According to Boltzmann equation in r2SCAN+rVV10, Ru$_{2}$SeS$_{3}$ (R-3) (temperature: 300) has a mean lattice thermal conductivity at 300 K by the Boltzmann equation in r2SCAN of 18.48 W/(m K), a lattice thermal conductivity in its worst direction at 300 K by the Boltzmann equation in r2SCAN of 17.00 W/(m K), a ratio of the best direction's lattice thermal conductivity to the worst's at 300 K by the Boltzmann equation in r2SCAN of 1.13, a mean width of the phonons, as a share of their frequency, at 300 K by the Boltzmann equation in r2SCAN of 0.40 % and a share of the lattice thermal conductivity that is tunnelling between modes at 300 K by the Boltzmann equation in r2SCAN of 1.23 %. At the DFT (r2SCAN) level, Al$_{2}$Zn$_{4}$Sr$_{3}$ (C2/m) shows a bulk modulus of 39 GPa. According to DFT (r2SCAN), Cu$_{3}$La$_{4}$Sb$_{8}$ (I-42m) has a bulk modulus of 67 GPa. At the DFT (r2SCAN) level, SrMo$_{2}$O$_{12}$P$_{2}$ (P2$_{1}$/c) shows a net magnetic moment of 0.00 μB/atom. At the DFT (r2SCAN) level, SnSr$_{4}$N$_{4}$ (C2/c) shows a formation energy of -0.63 eV/atom. According to r2SCANh, CGGG garnet has an electronic permittivity of 3.36, a lowest optical vibration at Γ of 118 cm⁻¹ and a highest vibration at Γ, with the longitudinal shift of 846 cm⁻¹. According to Meep, on r2SCAN, Bi$_{2}$BaCs (Pmmm) has a wire-grid extinction ratio at 365 nm of 20.0 dB and a wire-grid transmittance at 365 nm of 67 %. According to r2SCAN+DMFT at 600 K with a fixed double counting, paramagnetic, with an assumed rate for phonons, Ga$_{6}$Pt$_{5}$Dy$_{3}$ (Immm) (double counting: fixed, bands: r2scan, kelvin: 600) (remark: with mostly assumed scattering) has a resistivity at 600 K by DMFT of 39 μΩ cm and a Seebeck coefficient at 600 K by DMFT of 1.2 μV/K. According to DD-RSH-CAM, Sc$_{4}$C$_{3}$ (I-43d) has a calculated band gap of 0.82 eV. At the DFT (r2SCAN) level, BeGeP$_{2}$ (I-42d) shows a volume of 17.5 Å³/atom. At the r2SCAN+U level, V$_{3}$HfO$_{9}$ (Cc) shows a net magnetic moment of 0.00 μB/atom. At the r2SCAN+U with independent particles and r2SCAN+U's gap, where absorption reaches 1 per μm level, NiTe$_{2}$O$_{5}$ (Pnma) shows a photon energy at which absorption reaches 1 per μm of 3.16 eV. According to DFT (r2SCAN), the (11-20) surface of HfMn3 (P3m1) has a surface energy of 1.95 J/m2. At the BSE on r2SCAN level, Pb$_{2}$CaO$_{2}$Cl$_{2}$ (C2/m) shows a linear dichroism of the Cl K edge of 0.19 Mb and a depth of the Cl K edge's first peak under the conduction band by the Bethe-Salpeter equation of -0.1 eV. According to G0W0 from r2SCAN (with r2SCAN's spin-orbit coupling added), TlCsO$_{2}$ (R-3m) has a calculated excess of the least direct gap over the band gap by G0W0 with spin-orbit coupling of 0.14 eV. At the hybrid DFT (HSE06) level, orthorhombic ordered Ba0.5Ca0.5TiO3 (Amm2) shows a calculated band gap of 3.73 eV. At the DFT (r2SCAN) level, arsenopyrite (iron arsenide sulfide) shows a bulk modulus of 152 GPa. Experimentally, FeAsS (P21/c) has a bulk modulus of 123 GPa (powder, synchrotron X-ray diffraction in a diamond anvil cell to 28.2 GPa). At the DFT (r2SCAN) level, DyMoO4Br (P-1) shows a density of 5.42 g/cm³ and an energy above competing phases of -21 meV/atom. According to DFT (r2SCAN), Er$_{4}$LiGe$_{4}$ (Pnma) has a shear modulus of 50 GPa and a Young's modulus of 125 GPa. At the DFT (r2SCAN) level, Al$_{2}$GaN$_{3}$ (Cmc2$_{1}$) shows a net magnetic moment of 0.00 μB/atom. According to r2SCANh, hexagonal InErO$_{3}$ has an electronic permittivity of 3.87, a lowest optical vibration at Γ of 64 cm⁻¹ and a highest vibration at Γ, with the longitudinal shift of 663 cm⁻¹. At the r2SCANh, of the electrons alone, at long wavelengths level, CuLuO$_{2}$ (R-3m) shows a birefringence of 0.171 and a refractive index of 2.106. According to DFT (r2SCAN), the (0001) surface of In6ReO12 (R-3) has a surface energy of 0.76 J/m2. At the Boltzmann equation in r2SCAN, with Pt's mass set to 72.6 level, PtNiF$_{6}$ (R-3) (temperature: 300, mass of: Pt, mass: 72.6) shows a mean width of the phonons, as a share of their frequency, at 300 K by the Boltzmann equation in r2SCAN, with one element's mass changed of 2.18 %, a share of the lattice thermal conductivity that is tunnelling between modes at 300 K by the Boltzmann equation in r2SCAN, with one element's mass changed of 2.93 %, a share of the heat-carrying phonons' scattering that is by four-phonon collisions at 300 K by the Boltzmann equation in r2SCAN, with one element's mass changed of 7.8 % and a free path beyond which half of the heat is carried at 300 K by the Boltzmann equation in r2SCAN, with one element's mass changed of 35.2 nm. At the hybrid DFT (HSE06) level, paraelectric tin hexathiohypodiphosphate shows a calculated band gap of 2.21 eV. At the r2SCAN+rVV10 level, AuSiP (R3m) shows a volume of 20.0 Å³/atom. According to DFT (r2SCAN), Heusler AlAu$_{2}$Sc has a net magnetic moment of 0.00 μB/atom. At the r2SCAN+rVV10 level, FeB-type PtY shows a plasma frequency along a of 4.06 eV, a plasma frequency along b of 4.27 eV, a plasma frequency along c of 3.16 eV and a highest plasma frequency of any direction of 4.27 eV. According to DFT (r2SCAN), LiNbO2 (P63/mmc) has a lattice thermal conductivity along a at 300 K by the Boltzmann equation in r2SCAN of 27.52 W/(m K), a lattice thermal conductivity along b at 300 K by the Boltzmann equation in r2SCAN of 27.52 W/(m K), a lattice thermal conductivity along c at 300 K by the Boltzmann equation in r2SCAN of 5.32 W/(m K), a free path beyond which half of the heat is carried at 300 K by the Boltzmann equation in r2SCAN of 21.7 nm, a mean lattice thermal conductivity with one isotope of each element at 300 K by the Boltzmann equation in r2SCAN of 20.41 W/(m K) and a share of the heat-carrying phonons' scattering that is by four-phonon collisions at 300 K by the Boltzmann equation in r2SCAN of 15.4 %. At the HSE06 with spin-orbit coupling where it matters, over all directions level, FeBrCl (P6$_{3}$mc) (remark: without spin-orbit coupling) shows a mean electron effective mass of 8.62 m_e. At the DFT (r2SCAN) level, Pd$_{2}$YGe (Pnma) shows a shear modulus of 46 GPa and a Young's modulus of 123 GPa. According to DFT (r2SCAN), the (210) face of alpha-zirconium monosilicide (Pnma) has a work function of 4.13 eV.